Simulation summary

zirconium monotelluride (P4/nmm, tetragonal) by r2SCAN meta-GGA → V/N 26.3 Å3/atom; vs experimental value: ZrTe (P-6m2): volume 23.68 Å³/atom (diffraction)
WMo3Sb4O4F36 (P1) by r²SCAN+rVV10 → V/N 14.2 Å3/atom
Gd11LuAl20O48 (F222, orthorhombic) by r2SCAN meta-GGA → V/N 11.0 Å3/atom
LaAg2In (Fm-3m, cubic) by r2SCAN meta-GGA → V/N 23.3 Å3/atom; vs experimental value: volume 22.90 Å³/atom (diffraction)
LaAsP4 (P21/m, monoclinic) by r²SCAN+rVV10 → V/N 22.7 Å3/atom
FeB2 (Pnma) by r²SCANh → V/N 7.0 Å3/atom; vs experimental value: FeB2 (P6/mmm): volume 8.12 Å³/atom (diffraction)
Bi11GaF36 (C2, monoclinic), ISPIN = 1 by r²SCAN0 → V/N 12.8 Å3/atom
CuCd2GaTe4 (I-4, tetragonal) by r2SCAN meta-GGA → V/N 31.0 Å3/atom
Bi2FeO6 (P321, trigonal) by r²SCAN+U+rVV10 → V/N 12.8 Å3/atom
Sc3AsS2 (Immm, orthorhombic) by r2SCAN meta-GGA → V/N 18.6 Å3/atom
Sr2CaTi3O9 (P4/mmm, tetragonal) by r²SCAN+rVV10 → V/N 11.7 Å3/atom
samarium disilicate (Fd-3m, cubic) by r2SCAN meta-GGA → V/N 10.6 Å3/atom; vs experimental value: Sm2Si2O7 (P41): volume 12.43 Å³/atom (diffraction)
BaCu2Te2 (Pnma, orthorhombic) by HSE06+D3 → V/N 24.4 Å3/atom
TiGeSi (Cmcm, orthorhombic) by r2SCAN meta-GGA → V/N 15.1 Å3/atom
Ag2CdGeS4 (Pc) by HSE06 hybrid DFT → V/N 23.4 Å3/atom
perovskite calcium tantalum oxynitride by HSE06 hybrid DFT → V/N 12.2 Å3/atom
LiPtGa2 (Fm-3m, cubic) by r2SCAN meta-GGA → V/N 14.2 Å3/atom; vs experimental value: volume 13.87 Å³/atom (diffraction)
Y5Nb2O12 (P-1, triclinic) by r2SCAN meta-GGA → V/N 13.4 Å3/atom
Mo2TcSe3 (P21/m, monoclinic) by r2SCAN meta-GGA → V/N 24.3 Å3/atom
antifluorite rubidium monoxide (Fm-3m, cubic) by r2SCAN meta-GGA → V/N 25.7 Å3/atom; vs experimental value: volume 25.52 Å³/atom (diffraction)
Au2Al (Pnma, orthorhombic) by r2SCAN meta-GGA → V/N 16.5 Å3/atom
Hg24Cd8BTe32 (Cm, monoclinic), ISPIN = 1 by r²SCAN+rVV10 → V/N 34.2 Å3/atom
In2Mo3O12 (Pbcn) by HSE06 hybrid DFT → V/N 18.8 Å3/atom
calcium copper oxychloride (I4/mmm, tetragonal) by r2SCAN meta-GGA → V/N 16.1 Å3/atom; vs experimental value: volume 15.99 Å³/atom (diffraction)